{"compound": "GaMoOBr4", "space_group": "C2", "system": "cell parameters taken from MoGaOCl4", "method": "DFT-LDA", "magnetic moment [μB per atom]": 0.1}
{"compound": "Ni2Zr2Y", "space_group": "I4/mmm", "system": "cell parameters taken from YTa2Ni2", "method": "r2SCAN+rVV10", "density of states within about 0.2 eV of the Fermi level [states/eV per atom]": 1.140}
{"compound": "AuIn2LaO6", "space_group": "P-1", "method": "HSE06 hybrid DFT", "lowest optical phonon at the zone centre (negative if imaginary) [cm⁻¹]": 88.99}
{"compound": "CdCu2SiTe3Se", "space_group": "Cm", "method": "r2SCAN meta-GGA", "density [g/cm³]": 5.706, "mean distance to the nearest neighbour [Å]": 2.484, "lattice constant a [Å]": 8.537, "lattice constant b [Å]": 8.568, "lattice constant c [Å]": 7.157, "β of the conventional cell [°]": 125.8}
{"compound": "GaTlFr2Cl6", "space_group": "Fm-3m", "system": "cell parameters taken from Fr2TlInCl6", "method": "PBEsol+SOC", "lowest optical phonon at the zone centre (negative if imaginary) [cm⁻¹]": 20.93}
{"compound": "Hf2SrBa3S8", "space_group": "C2", "method": "WC", "calculated band gap [eV]": 2.8}
{"compound": "stannite Cu2HgSiTe4", "space_group": "I-42m", "method": "DFT-LDA", "formation energy [eV per atom]": 0.0}
{"compound": "B3N2P", "space_group": "I-4m2", "method": "PET-MAD-S 1.6 (machine-learned potential)", "bulk modulus [GPa]": 251}
{"compound": "Sr2V2O7", "space_group": "C2/m", "method": "rev-vdW-DF2", "hole mass (harmonic mean over directions) [m_e]": 2.873}
{"compound": "Ga2NbMg", "space_group": "P4/mmm", "method": "DFT-LDA", "elastic Debye temperature [K]": 393.0}
{"compound": "PbCdCu2STe3", "space_group": "Cm", "system": "cell parameters taken from Cu2CdGeSTe3", "method": "HSE06 hybrid DFT", "remark": "doubtful", "calculated smallest direct gap [eV]": 0.380}
{"compound": "ordered Ti0.25Hf0.75B", "space_group": "Pmm2", "method": "HSEsol+SOC", "volume [Å³ per atom]": 12}
{"compound": "AlGa4P4As", "space_group": "Imm2", "system": "(010) plane strained biaxially by +1.6%", "method": "HSE06 hybrid DFT", "calculated smallest direct gap [eV]": 2.043}
{"compound": "Ru2CaGeAs", "space_group": "I4mm", "method": "HSE06 hybrid DFT", "density of states within about 0.4 eV of the Fermi level [states/eV per atom]": 0.340}
{"compound": "ZnAu2Al", "space_group": "P4/mmm", "method": "r2SCAN+SOC", "formation energy [eV per atom]": -0.3}
{"compound": "W2Nb2S4TeSe3", "space_group": "Pm", "method": "HSE06 hybrid DFT", "remark": "doubtful: it includes the strain energy of another functional's geometry", "energy of mixing from WNbS2Se2 and WNbS2Te2 in the R3m structure [meV/atom]": -3.232}
{"compound": "WRuO4", "space_group": "I41md", "method": "HISS", "volume [Å³ per atom]": 11}
{"compound": "PdNiPt4Cr2", "space_group": "I4/mmm", "method": "DFT (PBEsol)", "volume [Å³ per atom]": 14}
{"compound": "AgYCaS3", "space_group": "C2/m", "method": "HSE06 hybrid DFT", "remark": "without LO-TO splitting", "highest zone-center phonon [cm⁻¹]": 323}
{"compound": "NbTaSr2F14", "space_group": "Pm", "system": "biaxially strained by +1.5% in the (001) plane, cell otherwise fixed", "method": "GLLB-SC", "calculated band gap [eV]": 8.3}
{"compound": "trigonal BaSi2", "system": "(10-10) plane strained biaxially by +1.5%", "experiment": "unstrained BaSi2 (P-3m1): volume = 25.20 Å³/atom (diffraction)", "method": "HSE06 hybrid DFT", "volume [Å³ per atom]": 26}
{"compound": "ordered AlP0.2Sb0.8", "space_group": "R3m", "method": "DFT (PBEsol)", "remark": "without LO-TO splitting", "highest zone-center phonon [cm⁻¹]": 414}
{"compound": "AuCuLu10", "space_group": "I4/mmm", "system": "under uniaxial strain of -1.2% in the [001] direction", "method": "SOGGA", "density of states within about 0.4 eV of the Fermi level [states/eV per atom]": 1.252, "energy relative to the unstrained cell [meV/atom]": 0.803, "uniaxial stress, positive in tension [GPa]": -0.635}
{"compound": "Zn2PdHf", "space_group": "F-43m", "method": "TM", "volume [Å³ per atom]": 15}